Calculated properties

## NiAs-type CrSe in P63/mmc
BEEF-vdW results
remark: not the ground state
total magnetic moment per atom: 2.00 μB per atom

## TaTiC2 in Pmmn, No. 59
r2SCAN results
EPC constant λ: 0.518
electron MFP at 300 K: 6.378 nm

## ScTiCu4In2 in P4/mmm, No. 123
PET-OMat-S (machine-learned potential) results
remark: without LO-TO splitting
ω_max(Γ): 242 1/cm

## BiScO2S in P4mm, No. 99
r²SCAN+D3(BJ) results
formation energy per atom: -2.23 eV per atom

## Ga4P3As in Amm2
optB86b-vdW results
formation energy per atom: -0.38 eV per atom

## MoPt2 in Immm, -3% uniaxial strain along [010]
HSEsol+SOC results
average volume per atom: 14.5 A^3/atom
experimental value: unstrained MoPt2 (Immm): volume = 15.06 Å³/atom (diffraction)

## Si2N2O in Cmc21, +3.38% shear strain between [001] and [100]
HSE06 results
theoretical E_g: 6.56 eV

## Sc2CdSi2 in P4/mbm, No. 127
SCAN results
average volume per atom: 18.4 A^3/atom

## Zn6TiO8 in Fm-3m, No. 225
rigid-ion Morse (force field) results
polycrystalline longitudinal sound velocity: 6.548 km/s
polycrystalline transverse sound velocity: 3.740 km/s
elastic Debye temperature θ_D: 576.4 K

## Mg2HgN2 in I4/mmm, No. 139
PET-OMat-S (machine-learned potential) results
remark: without LO-TO splitting
ω_max(Γ): 624 1/cm

## MgGeO3 in R32, No. 155
PBEsol results
remark: doubtful: two programs disagree under PBEsol
reciprocal of the direction-averaged inverse hole effective mass: 2.498 m₀

## Zr2ZnGa in P4/mmm, No. 123
HSE06 results
remark: doubtful: it includes the strain energy of another functional's geometry
formation energy per atom: -0.41 eV per atom

## Ag2TeI6 in P-31m, No. 162
r²SCAN+rVV10 results
remark: doubtful
reciprocal of the direction-averaged inverse hole effective mass: 0.824 m₀

## Mg2BN2I in C2/c, No. 15
HSE06 results
mean distance between the iodine site and the 2 closest atoms: 2.919 Å

## Ta4Ti2C3 in P31m, No. 157
TM results
formation energy per atom: -0.69 eV per atom

## YCuAl5 in P4/mmm
SevenNet-l3i5 (machine-learned potential) results
softest optical mode frequency at q = 0 (negative if unstable): 104.9 1/cm

## Cs2PbZn2S4 in C2/m, No. 12
PBEsol results
bulk modulus K: 31 GPa

## AgIn2AsTe2 in I-4m2, No. 119
PET-MAD-S 1.6 (machine-learned potential) results
bulk modulus K: 46 GPa

## Mg6Ir2Rh in P-3m1, No. 164
PBEsol results
bulk modulus K: 95 GPa

## rhombohedral GeTe, (0001) biaxial strain, ε = -0.5%
PET-MAD-S 1.6 (machine-learned potential) results
average volume per atom: 27.7 A^3/atom
experimental value: unstrained GeTe (Fm-3m): volume = 27.27 Å³/atom (diffraction)

## NaAgLiSb in P6_3mc, No. 186, (0001) biaxial strain, ε = +1%
vdW-DF3-opt1 results
strain energy: 1.072 meV per atom
mean in-plane stress (negative in compression): 0.881 GPa

## Ba4As2HBr in R-3m, No. 166
r2SCAN results
density ρ: 4.559 g/cm3
mean nearest-neighbour distance: 3.251 Å
lattice constant a: 4.757 Å
lattice constant c: 43.49 Å
mean distance between the barium site and the 6 closest atoms: 3.297 Å

## CsKPdGe2 in P-6m2, -1% biaxial strain in the (10-10) plane
r2SCAN results
strain energy: 2.231 meV per atom
mean in-plane stress (negative in compression): -0.860 GPa

## Ca3As2 in P-3m1, No. 164
LDA results
theoretical direct band gap: 1.087 eV

## Zr2AsPTeSe in Cm
PBEsol results
average volume per atom: 20.4 A^3/atom

## MgPb3S3Se in R3m, No. 160
r2SCAN results
average volume per atom: 25.0 A^3/atom

## HfSeTe in P3m1, No. 156
r²SCAN+D3(BJ) results
average volume per atom: 28.0 A^3/atom

## NbPt2 in Immm, No. 71
r²SCAN+D3(BJ)+SOC results
electronic density of states near the Fermi level (within about 0.2 eV): 0.518 states/eV per atom
average Fermi velocity: 6.228 10⁵ m/s

## SrCoO6Cl in P312, No. 149
PBEsol results
bulk modulus K: 119 GPa

## Ga2Al4N3As3 in P3m1
PET-MAD-S 1.6 (machine-learned potential) results
softest optical mode frequency at q = 0 (negative if unstable): 47.77 1/cm

## ScAgGa in P-6m2, No. 187, uniaxial [1-100] strain of +1.5%, laterally clamped
HISS results
softest optical mode frequency at q = 0 (negative if unstable): 96.06 1/cm

## La2LuScO6 in P-6m2, No. 187
r²SCAN+D3(BJ)-ATM results
formation energy per atom: -3.47 eV per atom